## ordered In0.4Ga0.6P (space group Cm, #8)
HSE06 results
atomic volume: 22 Å^3/atom

## GaBrI2 (space group P-1), at 4 GPa
GW (G0W0 from HSE06) results
calculated E_g (direct): 3.679 eV

## Cu3HgTe4 (space group P-43m, #215)
LDA results
atomic volume: 22 Å^3/atom

## LiFeHfSnO6 (space group R3, #146)
PET-OMat-S (machine-learned potential) results
remark: not the ground state
bulk modulus B: 132 GPa

## CsRbLi2SnO4 (space group P-1, #2)
HSE06 results
calculated E_g (direct): 4.455 eV

## MnSe (space group P63mc)
HSE06 results
remark: not the ground state
electron effective mass m*: 0.14 m_0

## CClN (space group R3m, #160)
r2SCAN+D3(BJ) results
atomic volume: 19 Å^3/atom
measured: CClN (Pmmn): volume 21.63 Å³/atom (diffraction)

## RuF2Cl2 (space group Cmmm, #65)
RPA@r2SCAN results
remark: not the ground state; doubtful: it includes the strain energy of another functional's geometry
ΔE_f: -1.1 eV per atom

## ordered In0.5Al0.5S0.25Te0.75 (space group P3m1, #156), (0001)-plane biaxial strain: +1%
HSE06+D3 results
atomic volume: 32 Å^3/atom

## MnNiF6 (space group R-3, #148)
vdW-DF2 results
G_H: 35.67 GPa
Young's modulus E in the Hill approximation: 83.05 GPa
second-order elastic constant C11: 77.43 GPa
second-order elastic constant C12: -2.36 GPa
second-order elastic constant C13: 36.35 GPa
second-order elastic constant C33: 109.0 GPa

## Sr2CaMgCl8 (space group Cmmm, #65), (100)-plane biaxial strain: +2%, cell clamped out of plane
MN12-SX results
calculated band gap: 5.7 eV

## Hf5TaVC3 (space group P3m1)
r2SCAN results
a-axis length: 3.210 Å
lattice parameter c: 18.00 Å
density: 11.99 g/cm^3
average nearest-neighbour interatomic distance: 2.336 Å
d_min(C–first shell): 2.163 Å
distance from carbon to the furthest atom in its first coordination sphere: 2.325 Å

## MgMnCoPt (space group P-42m, #111)
PBEsol results
atomic volume: 13 Å^3/atom

## K2AgMnBr6 (space group C2/m), spins alternating (110) planes
PBEsol results
magnetization M: 0.0 Bohr magnetons per atom

## Bi3InS2Te4 (space group R3m, #160)
HSE06+D3(BJ) results
calculated E_g (direct): 0.774 eV

## PbGe3C2 (space group P3m1, #156), (11-20)-plane biaxial strain: -1.5%
r2SCAN results
atomic volume: 18 Å^3/atom

## Pb2CdSnSe2S2 (space group Pm, #6), (100)-plane biaxial strain: +0.8%
MACE-MPA-0 (machine-learned potential) results
elastic strain energy: 0.507 meV per atom
⟨σ_∥⟩ (tension positive): 0.350 GPa

## ordered Hf0.25Zr0.25Ti0.5NbGe (space group Amm2, #38), +1% strain applied along the [100] axis
r2SCAN results
atomic volume: 18 Å^3/atom

## C6H12N2PdS4 (space group P-1, #2)
r2SCAN+rVV10 results
atomic volume: 11 Å^3/atom

## CsRbNaYCl6 (space group F-43m, #216), (001)-plane biaxial strain: -2.4%
LDA results
electron effective mass m*: 1.24 m_0

## TaNbInSi (space group P-3m1, #164)
MACE-MPA-0 (machine-learned potential) results
frequency of the lowest Γ-point optical mode (negative values denote imaginary frequencies): 61.31 cm-1

## HfV2C2 (space group P3m1, #156), lattice parameters set to HfTi2C2 values
PBEsol results
density of states within about 0.2 eV of the Fermi energy: 0.795 states/eV per atom
near-E_F spin polarization: 1.98 %
maximum atom-resolved spin moment: 0.746 μB

## ScInGa2Se6 (space group Imm2, #44)
r2SCAN results
ΔE_f: -0.9 eV per atom

## SrCaS4 (space group P4/nbm)
BLYP+D3 results
electron effective mass m*: 0.53 m_0